[PET-OMAD-S (machine-learned potential)] TiTaAl6 in Cmmm: B_0 = 113 GPa
[MACE-MPA-0 (machine-learned potential)] MgMn3F8 in Immm: B_0 = 84 GPa
[GFN1-xTB (tight binding)] AsIn2P in Pm, ordered Pm structure with 44% unlike-atom pairs: B_0 = 60 GPa
[SevenNet-0 (machine-learned potential)] Co in Fm-3m: B_0 = 123 GPa [experiment: bulk modulus 182 GPa (300 K)]
[DFT-LDA] Li8SnO6 in P63cm: B_0 = 82 GPa
[GGA-PBEsol] BCZr2 in P4/mmm, at the lattice parameters of Zr2CN: B_0 = 283 GPa
[PET-MAD-S 1.6 (machine-learned potential)] Ru3Ti in Immm: B_0 = 234 GPa
[PET-OMat-S (machine-learned potential)] In3LuMgZn3 in P-4m2: B_0 = 49 GPa
[PET-OMat-S (machine-learned potential)] N2NbTa in Pmm2: B_0 = 331 GPa
[PET-OMat-S (machine-learned potential)] Al2BiO6Ru in R3: B_0 = 164 GPa
[GGA-PBEsol] AlInN3Sc in P3m1: B_0 = 213 GPa
[GGA-PBE] Cd2HgS2Se in Imm2: B_0 = 50 GPa
[GGA-PBE] Tl in Im-3m: B_0 = 26 GPa [experiment: Tl (P63/mmc): bulk modulus 37.53 GPa (isothermal)]
[PET-MAD-S 1.6+D3(BJ) (machine-learned potential)] Se4SnTi in P3m1: B_0 = 35 GPa
[PET-MAD-S 1.6+D3(BJ) (machine-learned potential)] Al4PAs2Sb in Cm: B_0 = 67 GPa
[SevenNet-l3i5 (machine-learned potential)] Ir4ZnZr in F-43m: B_0 = 248 GPa